Computed values

[r2SCAN] WMo [Ama2], -0.8% biaxial strain in the (010) plane: lattice constant a = 5.020 Å, unit cell dimension b = 7.181 Å, cell parameter along the c axis = 7.072 Å, mass density = 14.58 g/cc, nearest-neighbor distance averaged over all atoms = 2.585 Å, shortest center-to-vertex distance in the W coordination polyhedron = 2.510 Å
[PBE] tetragonal ScAgOS [I4̄m2] (remark: doubtful: the gap is so narrow that the bands may be inverted): harmonic mean of the directional hole effective masses = 0.651 m₀
[LDA] 2H-tungsten diselenide [P6₃/mmc], (0001) biaxial strain, ε = -0.75%: harmonic mean of the directional hole effective masses = 0.846 m₀ [experiment: WSe2 (2H (Bernal-stacked) bilayer, P63/mmc): hole mass = 0.38 m_e (few layers, 2 layers, scanning SET compressibility)]
[PBEsol] tetragonal LaSc₂S₄Br [P4/mmm], applied [001]–[100] shear of +1.5%: nearest-neighbor distance averaged over all atoms = 2.555 Å, shortest center-to-vertex distance in the Br coordination polyhedron = 2.581 Å, first-shell Br bond distance (max.) = 2.581 Å